Relaxed structures from a DFT study of Au on Ga's site in GaSb (F-43m)

They can include metastable forms and reference structures, such as a clean host or a free molecule. Learned potentials proposed many of the starting structures, and made any amorphous part.

A periodic cell (AuGa26Sb27, charge +2), relaxed in HSE06:
54
Lattice="9.157 0 -9.157 0 9.157 -9.157 9.157 9.157 0" pbc="T T T"
Sb 13.73 13.721 -16.791
Sb 16.72 16.83 -16.758
Sb 10.762 10.558 -16.704
Ga 9.166 6.162 -15.266
Ga 9.169 12.165 -15.262
Sb 10.687 7.619 -13.704
Sb 7.631 10.676 -13.704
Sb 13.724 10.721 -13.744
Sb 10.678 13.725 -13.736
Sb 16.773 13.72 -13.748
Sb 13.726 16.73 -13.744
Ga 6.112 6.099 -12.198
Ga 9.151 9.146 -12.193
Ga 12.178 12.212 -12.197
Sb 16.681 10.541 -10.795
Sb 10.711 16.831 -10.752
Sb 10.66 4.509 -10.671
Sb 7.638 7.604 -10.677
Sb 13.679 7.612 -10.705
Sb 4.611 10.674 -10.682
Sb 10.661 10.682 -10.679
Sb 13.725 13.717 -10.697
Sb 7.632 13.766 -10.681
Au 9.151 0.078 -9.161
Ga 9.151 6.07 -9.163
Ga 15.245 6.153 -9.186
Ga 6.124 9.146 -9.163
Ga 12.174 9.146 -9.169
Ga 3.051 12.166 -9.156
Ga 9.145 12.23 -9.168
Ga 3.042 6.164 -9.138
Ga 15.254 12.163 -9.148
Sb 7.634 10.682 -7.651
Sb 10.657 13.765 -7.654
Sb 7.648 4.51 -7.649
Sb 4.614 7.617 -7.627
Sb 10.662 7.606 -7.649
Sb 13.679 10.673 -7.642
Ga 6.046 0.081 -6.059
Ga 3.028 3.1 -6.126
Ga 6.11 6.052 -6.128
Ga 12.187 6.096 -6.127
Ga 9.144 9.146 -6.136
Ga 6.115 12.212 -6.133
Ga 3.124 9.117 -6.037
Sb 4.571 4.56 -4.585
Sb 7.607 7.613 -4.629
Sb 10.671 10.675 -4.632
Ga 3.097 0.081 -3.111
Ga 9.133 6.151 -3.071
Ga 6.005 9.104 -3.148
Ga 9.153 12.164 -3.062
Ga 6.112 3.089 -3.045
Ga 3.026 6.053 -3.05

A periodic cell (AuGa26Sb27, charge +1, net moment 1 μB), relaxed in HSE06:
54
Lattice="9.157 0 -9.157 0 9.157 -9.157 9.157 9.157 0" pbc="T T T"
Ga 12.207 12.206 -18.28
Sb 13.738 13.74 -16.776
Sb 16.779 16.774 -16.779
Sb 10.726 10.629 -16.734
Ga 9.175 6.135 -15.25
Ga 9.195 12.209 -15.258
Ga 15.267 12.22 -15.262
Ga 12.242 9.171 -15.227
Sb 10.698 7.634 -13.715
Sb 7.654 10.694 -13.718
Sb 13.738 10.7 -13.731
Sb 10.695 13.743 -13.729
Sb 16.783 13.736 -13.73
Sb 13.739 16.78 -13.731
Ga 9.148 3.049 -12.198
Ga 6.117 6.122 -12.194
Ga 12.205 6.093 -12.196
Ga 9.167 9.159 -12.196
Ga 15.229 9.163 -12.242
Ga 12.208 12.22 -12.202
Sb 10.681 4.55 -10.666
Sb 7.645 7.631 -10.668
Sb 13.726 7.63 -10.689
Sb 16.748 10.614 -10.73
Sb 4.594 10.692 -10.658
Sb 10.684 10.691 -10.675
Sb 7.637 13.749 -10.675
Sb 13.741 13.735 -10.685
Sb 10.684 16.774 -10.696
Ga 6.118 3.046 -9.159
Ga 9.162 6.094 -9.151
Ga 15.261 6.131 -9.163
Ga 12.206 9.157 -9.16
Ga 9.159 12.224 -9.153
Au 9.168 0.065 -9.144
Ga 3.056 6.138 -9.132
Ga 6.117 9.159 -9.145
Sb 7.648 4.55 -7.629
Sb 4.597 7.634 -7.614
Sb 10.677 7.633 -7.636
Sb 7.637 10.691 -7.628
Sb 13.723 10.687 -7.639
Sb 10.683 13.744 -7.628
Ga 6.112 0.065 -6.097
Ga 3.056 3.077 -6.099
Ga 6.117 6.093 -6.107
Ga 12.206 6.122 -6.109
Ga 9.153 9.157 -6.106
Sb 4.585 4.577 -4.57
Sb 7.623 7.63 -4.586
Sb 10.674 10.688 -4.59
Ga 9.153 6.128 -3.057
Ga 3.058 0.065 -3.044
Ga 6.114 3.073 -3.041

A periodic cell (AuGa26Sb27, charge -1, net moment 1 μB), relaxed in HSE06:
54
Lattice="9.157 0 -9.157 0 9.157 -9.157 9.157 9.157 0" pbc="T T T"
Ga 12.194 12.207 -18.27
Ga 15.264 15.26 -18.295
Sb 10.675 10.674 -16.788
Sb 13.729 13.736 -16.787
Sb 16.814 16.741 -16.804
Ga 6.138 9.153 -15.29
Ga 12.196 9.205 -15.273
Ga 9.198 12.209 -15.273
Ga 18.301 15.257 -15.255
Ga 15.247 12.212 -15.249
Sb 10.692 7.634 -13.747
Sb 7.641 10.689 -13.744
Sb 13.733 10.668 -13.736
Sb 10.685 13.736 -13.742
Sb 16.781 13.739 -13.731
Sb 13.733 16.796 -13.737
Ga 6.105 6.114 -12.207
Ga 12.207 6.114 -12.2
Ga 9.164 9.155 -12.216
Ga 15.275 9.205 -12.198
Ga 6.104 12.204 -12.207
Ga 12.221 12.212 -12.222
Ga 18.272 12.215 -12.2
Ga 9.175 15.256 -12.211
Ga 12.178 18.311 -12.178
Sb 10.685 4.566 -10.684
Sb 7.636 7.638 -10.677
Sb 13.754 7.636 -10.688
Sb 4.566 10.688 -10.671
Sb 10.688 10.688 -10.686
Sb 16.791 10.68 -10.686
Sb 7.628 13.737 -10.685
Sb 13.739 13.739 -10.688
Sb 10.66 16.741 -10.663
Au 9.154 0.021 -9.16
Ga 9.157 6.09 -9.156
Ga 12.22 9.154 -9.162
Ga 9.159 12.213 -9.154
Ga 15.273 12.212 -9.2
Ga 12.21 15.26 -9.169
Ga 6.096 9.155 -9.148
Sb 7.628 4.566 -7.629
Sb 4.564 7.635 -7.622
Sb 10.677 7.637 -7.636
Sb 7.626 10.688 -7.625
Sb 13.75 10.688 -7.641
Sb 10.69 13.734 -7.623
Ga 3.059 3.046 -6.099
Ga 6.112 6.114 -6.107
Ga 12.208 6.108 -6.107
Ga 9.152 9.155 -6.094
Sb 4.58 4.584 -4.575
Sb 7.626 7.635 -4.561
Sb 10.673 10.69 -4.566

A periodic cell (AuGa26Sb27, charge -2), relaxed in HSE06 with forces of up to 0.12 eV/Å left:
54
Lattice="9.157 0 -9.157 0 9.157 -9.157 9.157 9.157 0" pbc="T T T"
Ga 12.184 12.177 -18.28
Ga 15.268 15.266 -18.262
Sb 10.652 10.666 -16.817
Sb 13.72 13.714 -16.808
Sb 16.777 16.802 -16.797
Ga 12.174 9.2 -15.296
Ga 9.187 12.175 -15.286
Ga 15.237 12.197 -15.256
Ga 12.196 15.223 -15.272
Ga 18.246 15.269 -15.286
Ga 15.248 18.252 -15.269
Sb 10.67 7.625 -13.77
Sb 7.609 10.677 -13.759
Sb 10.658 13.714 -13.75
Sb 13.725 10.646 -13.746
Sb 16.786 13.719 -13.741
Sb 13.724 16.753 -13.745
Ga 12.194 6.12 -12.207
Ga 9.149 9.15 -12.233
Ga 15.278 9.202 -12.191
Ga 6.105 12.208 -12.207
Ga 12.213 12.197 -12.236
Ga 18.264 12.184 -12.204
Ga 15.257 15.231 -12.215
Ga 9.205 15.265 -12.201
Ga 12.202 18.252 -12.22
Sb 10.679 4.556 -10.695
Sb 7.623 7.624 -10.691
Sb 13.753 7.628 -10.684
Sb 4.554 10.678 -10.702
Sb 10.675 10.678 -10.691
Sb 16.794 10.677 -10.675
Sb 13.728 13.72 -10.687
Sb 7.624 13.759 -10.687
Sb 10.672 16.8 -10.695
Ga 9.15 6.079 -9.163
Ga 6.081 9.15 -9.164
Ga 12.219 9.152 -9.16
Ga 9.151 12.218 -9.162
Ga 15.265 12.187 -9.207
Ga 12.186 15.269 -9.225
Sb 7.618 4.557 -7.634
Sb 4.545 7.625 -7.643
Sb 10.675 7.624 -7.637
Sb 7.623 10.677 -7.637
Sb 13.742 10.685 -7.627
Sb 10.674 13.763 -7.641
Ga 6.107 6.12 -6.118
Ga 9.153 9.152 -6.093
Ga 12.195 12.216 -6.117
Sb 4.572 4.591 -4.583
Sb 7.629 7.628 -4.559
Sb 10.687 10.684 -4.57
Au 9.145 9.147 -0.013

A periodic cell (AuGa26Sb27, net moment 2 μB), relaxed in HSE06:
54
Lattice="9.157 0 -9.157 0 9.157 -9.157 9.157 9.157 0" pbc="T T T"
Ga 12.204 12.186 -18.281
Sb 13.736 13.735 -16.789
Sb 16.768 16.803 -16.781
Sb 10.73 10.635 -16.735
Ga 9.154 6.136 -15.263
Ga 9.193 12.187 -15.265
Ga 12.239 9.16 -15.232
Sb 10.691 7.631 -13.725
Sb 7.639 10.694 -13.726
Sb 13.734 10.696 -13.736
Sb 10.681 13.736 -13.733
Sb 16.789 13.734 -13.736
Sb 13.735 16.771 -13.735
Ga 6.113 6.101 -12.2
Ga 12.197 6.086 -12.199
Ga 9.159 9.154 -12.205
Ga 6.114 12.226 -12.2
Ga 12.206 12.213 -12.207
Sb 10.679 4.544 -10.672
Sb 7.64 7.625 -10.674
Sb 13.724 7.626 -10.691
Sb 16.736 10.623 -10.738
Sb 4.587 10.692 -10.674
Sb 10.679 10.688 -10.679
Sb 13.734 13.733 -10.681
Sb 7.635 13.761 -10.68
Sb 10.686 16.803 -10.706
Ga 3.046 6.137 -9.155
Ga 9.159 6.082 -9.154
Ga 15.262 6.128 -9.152
Ga 6.109 9.154 -9.155
Ga 12.206 9.152 -9.16
Ga 9.155 12.223 -9.158
Ga 15.271 12.185 -9.168
Au 9.164 0.075 -9.15
Sb 7.643 4.544 -7.633
Sb 4.59 7.631 -7.622
Sb 10.678 7.627 -7.636
Sb 7.635 10.688 -7.633
Sb 13.722 10.689 -7.633
Sb 10.676 13.759 -7.636
Ga 6.096 0.032 -6.09
Ga 3.047 3.075 -6.11
Ga 6.115 6.085 -6.115
Ga 12.204 6.098 -6.11
Ga 9.154 9.152 -6.106
Ga 6.107 12.213 -6.107
Sb 4.58 4.58 -4.576
Sb 7.622 7.626 -4.588
Sb 10.681 10.69 -4.592
Ga 3.065 0.032 -3.061
Ga 9.164 6.126 -3.054
Ga 6.068 9.152 -3.088
Ga 9.141 12.186 -3.043

A periodic cell (AuGa26Sb27), relaxed in HSE06:
54
Lattice="9.157 0 -9.157 0 9.157 -9.157 9.157 9.157 0" pbc="T T T"
Ga 12.202 12.216 -18.263
Sb 10.681 10.657 -16.779
Sb 13.732 13.744 -16.778
Sb 16.831 16.719 -16.817
Ga 12.205 9.198 -15.263
Ga 9.208 12.221 -15.264
Ga 15.251 12.215 -15.253
Ga 9.158 6.105 -15.25
Sb 10.694 7.63 -13.739
Sb 7.659 10.686 -13.738
Sb 13.734 10.672 -13.736
Sb 10.695 13.744 -13.736
Sb 16.773 13.744 -13.733
Sb 13.734 16.804 -13.736
Ga 6.104 6.127 -12.206
Ga 12.205 6.103 -12.2
Ga 9.168 9.151 -12.206
Ga 15.266 9.198 -12.207
Ga 12.219 12.215 -12.217
Ga 18.264 12.225 -12.207
Sb 10.685 4.548 -10.684
Sb 7.643 7.627 -10.671
Sb 13.744 7.632 -10.692
Sb 4.572 10.684 -10.653
Sb 10.684 10.691 -10.683
Sb 16.788 10.661 -10.694
Sb 7.62 13.726 -10.694
Sb 13.738 13.744 -10.693
Sb 10.644 16.719 -10.65
Au 9.155 0.042 -9.158
Ga 3.055 6.11 -9.153
Ga 9.158 6.078 -9.155
Ga 15.261 6.11 -9.156
Ga 12.208 9.15 -9.167
Ga 9.157 12.223 -9.156
Ga 15.269 12.22 -9.205
Ga 6.107 9.151 -9.146
Sb 13.744 10.682 -7.659
Sb 7.63 4.548 -7.628
Sb 4.572 7.632 -7.62
Sb 10.672 7.628 -7.641
Sb 7.63 10.691 -7.629
Sb 10.695 13.723 -7.617
Ga 6.151 0.042 -6.145
Ga 3.061 3.044 -6.098
Ga 6.111 6.103 -6.11
Ga 12.209 6.124 -6.106
Ga 9.147 9.15 -6.105
Sb 4.579 4.574 -4.577
Sb 7.62 7.631 -4.572
Sb 10.655 10.686 -4.573
Ga 6.099 3.045 -3.055
Ga 9.158 6.106 -3.06
Ga 3.008 0.043 -3.008

A periodic cell (AuGa26Sb27, charge +2), relaxed in DD-RSH-CAM:
54
Lattice="9.157 0 -9.157 0 9.157 -9.157 9.157 9.157 0" pbc="T T T"
Sb 13.73 13.721 -16.795
Sb 16.72 16.834 -16.758
Sb 10.76 10.555 -16.708
Ga 9.163 6.165 -15.268
Ga 9.173 12.161 -15.265
Sb 10.688 7.618 -13.704
Sb 7.631 10.679 -13.705
Sb 13.724 10.727 -13.744
Sb 10.674 13.725 -13.736
Sb 16.777 13.721 -13.748
Sb 13.726 16.727 -13.743
Ga 6.113 6.096 -12.197
Ga 9.151 9.147 -12.194
Ga 12.177 12.215 -12.195
Sb 16.681 10.543 -10.793
Sb 10.712 16.834 -10.751
Sb 10.659 4.506 -10.67
Sb 7.639 7.603 -10.677
Sb 13.678 7.61 -10.705
Sb 4.61 10.676 -10.682
Sb 10.66 10.681 -10.678
Sb 13.725 13.717 -10.691
Sb 7.632 13.77 -10.68
Au 9.15 0.075 -9.163
Ga 9.151 6.068 -9.163
Ga 15.246 6.156 -9.183
Ga 6.123 9.146 -9.163
Ga 12.175 9.146 -9.168
Ga 3.047 12.162 -9.152
Ga 9.145 12.232 -9.168
Ga 15.258 12.16 -9.152
Ga 3.041 6.166 -9.142
Sb 7.635 10.681 -7.651
Sb 10.656 13.769 -7.655
Sb 7.649 4.506 -7.649
Sb 4.615 7.616 -7.626
Sb 10.661 7.605 -7.649
Sb 13.679 10.675 -7.641
Ga 6.045 0.078 -6.058
Ga 3.026 3.102 -6.127
Ga 6.112 6.049 -6.13
Ga 12.186 6.094 -6.128
Ga 9.144 9.146 -6.134
Ga 6.117 12.215 -6.135
Ga 3.124 9.118 -6.037
Sb 4.571 4.56 -4.585
Sb 7.606 7.612 -4.629
Sb 10.671 10.677 -4.631
Ga 3.098 0.079 -3.111
Ga 9.135 6.154 -3.069
Ga 6.005 9.105 -3.148
Ga 9.149 12.162 -3.058
Ga 6.114 3.091 -3.044
Ga 3.024 6.05 -3.048

A periodic cell (AuGa26Sb27, charge +1, net moment 1 μB), relaxed in DD-RSH-CAM:
54
Lattice="9.157 0 -9.157 0 9.157 -9.157 9.157 9.157 0" pbc="T T T"
Ga 12.209 12.204 -18.282
Sb 13.733 13.737 -16.778
Sb 16.781 16.781 -16.779
Sb 10.719 10.629 -16.742
Ga 9.167 6.136 -15.252
Ga 9.192 12.206 -15.257
Ga 15.265 12.223 -15.261
Ga 12.24 9.178 -15.229
Sb 10.698 7.632 -13.723
Sb 7.647 10.692 -13.718
Sb 13.737 10.696 -13.732
Sb 10.692 13.738 -13.734
Sb 16.781 13.735 -13.73
Sb 13.739 16.781 -13.731
Ga 6.113 6.122 -12.197
Ga 12.206 6.1 -12.194
Ga 9.166 9.161 -12.2
Ga 15.233 9.172 -12.238
Ga 12.209 12.223 -12.205
Ga 18.3 12.207 -12.198
Sb 10.68 4.547 -10.667
Sb 7.641 7.631 -10.672
Sb 13.732 7.631 -10.684
Sb 16.755 10.614 -10.722
Sb 4.593 10.69 -10.664
Sb 10.685 10.689 -10.679
Sb 13.74 13.735 -10.687
Sb 7.639 13.752 -10.674
Sb 10.687 16.782 -10.691
Ga 6.117 3.048 -9.166
Ga 9.16 6.097 -9.152
Ga 15.265 6.132 -9.151
Ga 12.207 9.161 -9.158
Ga 9.16 12.226 -9.152
Au 9.167 0.054 -9.144
Ga 3.055 6.138 -9.14
Ga 6.114 9.16 -9.145
Sb 7.646 4.548 -7.63
Sb 4.59 7.632 -7.615
Sb 10.679 7.63 -7.633
Sb 7.634 10.689 -7.628
Sb 13.733 10.684 -7.637
Sb 10.683 13.745 -7.627
Ga 6.113 0.052 -6.093
Ga 3.055 3.073 -6.101
Ga 6.118 6.099 -6.106
Ga 12.209 6.122 -6.105
Ga 9.155 9.161 -6.104
Sb 4.581 4.577 -4.573
Sb 7.628 7.63 -4.58
Sb 10.677 10.686 -4.581
Ga 9.165 6.131 -3.052
Ga 3.061 0.052 -3.044
Ga 6.115 3.078 -3.04

A periodic cell (AuGa26Sb27, charge -1, net moment 1 μB), relaxed in DD-RSH-CAM:
54
Lattice="9.157 0 -9.157 0 9.157 -9.157 9.157 9.157 0" pbc="T T T"
Ga 12.193 12.205 -18.268
Ga 15.265 15.261 -18.293
Sb 10.671 10.67 -16.793
Sb 13.728 13.736 -16.788
Sb 16.812 16.743 -16.802
Ga 6.138 9.152 -15.29
Ga 12.193 9.207 -15.275
Ga 9.2 12.207 -15.274
Ga 18.3 15.258 -15.256
Ga 15.246 12.213 -15.249
Sb 10.692 7.634 -13.749
Sb 7.641 10.69 -13.746
Sb 13.733 10.666 -13.736
Sb 10.684 13.736 -13.743
Sb 16.781 13.739 -13.73
Sb 13.733 16.799 -13.737
Ga 6.105 6.116 -12.207
Ga 12.207 6.115 -12.199
Ga 9.165 9.155 -12.218
Ga 15.277 9.208 -12.196
Ga 6.104 12.204 -12.207
Ga 12.221 12.213 -12.223
Ga 18.27 12.214 -12.199
Ga 9.177 15.257 -12.21
Ga 12.179 18.31 -12.178
Sb 10.686 4.564 -10.685
Sb 7.636 7.638 -10.676
Sb 13.756 7.635 -10.688
Sb 4.564 10.689 -10.671
Sb 10.688 10.688 -10.686
Sb 16.795 10.677 -10.682
Sb 7.627 13.737 -10.685
Sb 13.74 13.739 -10.688
Sb 10.663 16.743 -10.665
Au 9.154 0.016 -9.16
Ga 9.157 6.088 -9.156
Ga 12.221 9.154 -9.162
Ga 9.159 12.215 -9.154
Ga 15.275 12.211 -9.202
Ga 12.21 15.261 -9.171
Ga 6.094 9.155 -9.148
Sb 7.627 4.564 -7.628
Sb 4.562 7.634 -7.621
Sb 10.676 7.637 -7.637
Sb 7.627 10.688 -7.625
Sb 13.751 10.688 -7.641
Sb 10.691 13.735 -7.622
Ga 3.059 3.045 -6.099
Ga 6.112 6.115 -6.107
Ga 12.208 6.11 -6.107
Ga 9.151 9.155 -6.093
Sb 4.58 4.585 -4.575
Sb 7.625 7.634 -4.559
Sb 10.673 10.69 -4.565

A periodic cell (AuGa26Sb27, charge -2), relaxed in DD-RSH-CAM with forces of up to 0.10 eV/Å left:
54
Lattice="9.157 0 -9.157 0 9.157 -9.157 9.157 9.157 0" pbc="T T T"
Ga 12.183 12.176 -18.281
Ga 15.268 15.266 -18.26
Sb 10.652 10.665 -16.817
Sb 13.72 13.712 -16.81
Sb 16.777 16.804 -16.797
Ga 12.173 9.199 -15.297
Ga 9.186 12.174 -15.287
Ga 15.237 12.196 -15.255
Ga 12.194 15.221 -15.274
Ga 18.244 15.269 -15.287
Ga 15.247 18.251 -15.268
Sb 10.669 7.624 -13.772
Sb 7.607 10.677 -13.759
Sb 10.657 13.712 -13.751
Sb 13.725 10.643 -13.746
Sb 16.787 13.717 -13.741
Sb 13.724 16.75 -13.746
Ga 12.194 6.121 -12.207
Ga 9.149 9.15 -12.234
Ga 15.279 9.202 -12.191
Ga 6.106 12.209 -12.206
Ga 12.213 12.196 -12.236
Ga 18.264 12.183 -12.203
Ga 15.258 15.23 -12.214
Ga 9.206 15.265 -12.2
Ga 12.203 18.251 -12.221
Sb 10.68 4.555 -10.696
Sb 7.624 7.625 -10.69
Sb 13.755 7.627 -10.684
Sb 4.554 10.679 -10.704
Sb 10.675 10.678 -10.691
Sb 16.794 10.676 -10.675
Sb 13.728 13.719 -10.686
Sb 7.624 13.76 -10.687
Sb 10.672 16.802 -10.695
Ga 9.151 6.077 -9.163
Ga 6.081 9.151 -9.164
Ga 12.22 9.152 -9.16
Ga 9.151 12.219 -9.162
Ga 15.265 12.186 -9.207
Ga 12.185 15.27 -9.227
Sb 7.616 4.556 -7.633
Sb 4.543 7.624 -7.643
Sb 10.675 7.625 -7.638
Sb 7.624 10.677 -7.637
Sb 13.742 10.687 -7.625
Sb 10.674 13.766 -7.641
Ga 6.107 6.122 -6.117
Ga 9.154 9.152 -6.091
Ga 12.195 12.218 -6.117
Sb 4.573 4.592 -4.582
Sb 7.629 7.628 -4.557
Sb 10.689 10.685 -4.569
Au 9.146 9.15 -0.012

A periodic cell (AuGa26Sb27, net moment 2 μB), relaxed in DD-RSH-CAM:
54
Lattice="9.157 0 -9.157 0 9.157 -9.157 9.157 9.157 0" pbc="T T T"
Ga 12.206 12.187 -18.284
Sb 13.735 13.733 -16.788
Sb 16.768 16.808 -16.781
Sb 10.723 10.634 -16.744
Ga 9.145 6.135 -15.266
Ga 9.189 12.186 -15.264
Ga 15.262 12.214 -15.262
Ga 12.237 9.167 -15.234
Sb 10.688 7.63 -13.73
Sb 7.634 10.688 -13.727
Sb 13.735 10.691 -13.735
Sb 10.681 13.734 -13.734
Sb 16.786 13.732 -13.735
Sb 13.736 16.763 -13.733
Ga 6.114 6.1 -12.198
Ga 12.199 6.092 -12.197
Ga 9.16 9.156 -12.207
Ga 15.231 9.16 -12.241
Ga 12.207 12.214 -12.209
Ga 18.296 12.189 -12.2
Sb 10.677 4.545 -10.671
Sb 7.636 7.629 -10.678
Sb 13.728 7.629 -10.687
Sb 16.744 10.623 -10.731
Sb 4.586 10.687 -10.679
Sb 10.681 10.688 -10.681
Sb 13.735 13.732 -10.684
Sb 7.636 13.761 -10.677
Sb 10.686 16.81 -10.705
Au 9.162 0.062 -9.15
Ga 3.044 6.137 -9.165
Ga 9.158 6.09 -9.155
Ga 6.108 9.156 -9.154
Ga 12.207 9.156 -9.158
Ga 9.157 12.223 -9.156
Ga 15.272 12.188 -9.171
Ga 15.265 6.13 -9.144
Sb 7.643 4.546 -7.635
Sb 4.584 7.629 -7.625
Sb 10.68 7.627 -7.633
Sb 7.632 10.688 -7.632
Sb 13.727 10.686 -7.633
Sb 10.676 13.76 -7.636
Ga 6.092 0.02 -6.087
Ga 3.045 3.072 -6.111
Ga 6.117 6.091 -6.115
Ga 12.205 6.097 -6.109
Ga 9.155 9.156 -6.106
Sb 4.578 4.579 -4.578
Sb 7.627 7.628 -4.584
Sb 10.681 10.686 -4.585
Ga 3.069 0.021 -3.064
Ga 6.115 3.072 -3.042
Ga 9.171 6.128 -3.05

A periodic cell (AuGa26Sb27), relaxed in DD-RSH-CAM:
54
Lattice="9.157 0 -9.157 0 9.157 -9.157 9.157 9.157 0" pbc="T T T"
Ga 12.2 12.213 -18.262
Sb 10.677 10.653 -16.784
Sb 13.73 13.742 -16.78
Sb 16.824 16.721 -16.812
Ga 12.203 9.2 -15.265
Ga 9.209 12.216 -15.266
Ga 15.25 12.216 -15.253
Ga 9.155 6.107 -15.248
Sb 10.696 7.63 -13.739
Sb 7.656 10.687 -13.738
Sb 13.734 10.671 -13.736
Sb 10.693 13.742 -13.739
Sb 16.773 13.742 -13.731
Sb 13.734 16.806 -13.736
Ga 6.105 6.128 -12.206
Ga 12.204 6.104 -12.198
Ga 9.168 9.152 -12.208
Ga 15.267 9.2 -12.205
Ga 12.219 12.216 -12.218
Ga 18.262 12.222 -12.204
Sb 10.684 4.546 -10.683
Sb 7.643 7.628 -10.671
Sb 13.743 7.633 -10.692
Sb 4.573 10.685 -10.656
Sb 10.684 10.69 -10.683
Sb 16.792 10.655 -10.689
Sb 7.622 13.731 -10.691
Sb 13.74 13.742 -10.692
Sb 10.65 16.722 -10.656
Au 9.156 0.031 -9.157
Ga 3.057 6.112 -9.156
Ga 9.158 6.079 -9.156
Ga 15.259 6.112 -9.153
Ga 12.209 9.152 -9.165
Ga 9.158 12.223 -9.156
Ga 15.272 12.217 -9.206
Ga 6.106 9.152 -9.146
Sb 13.744 10.684 -7.657
Sb 7.631 4.546 -7.628
Sb 4.573 7.632 -7.618
Sb 10.672 7.628 -7.64
Sb 7.63 10.69 -7.629
Sb 10.694 13.728 -7.619
Ga 6.148 0.039 -6.143
Ga 3.059 3.048 -6.1
Ga 6.113 6.104 -6.111
Ga 12.209 6.124 -6.106
Ga 9.148 9.153 -6.104
Sb 4.579 4.575 -4.577
Sb 7.62 7.631 -4.572
Sb 10.657 10.687 -4.572
Ga 6.101 3.049 -3.054
Ga 9.16 6.108 -3.062
Ga 3.011 0.04 -3.011
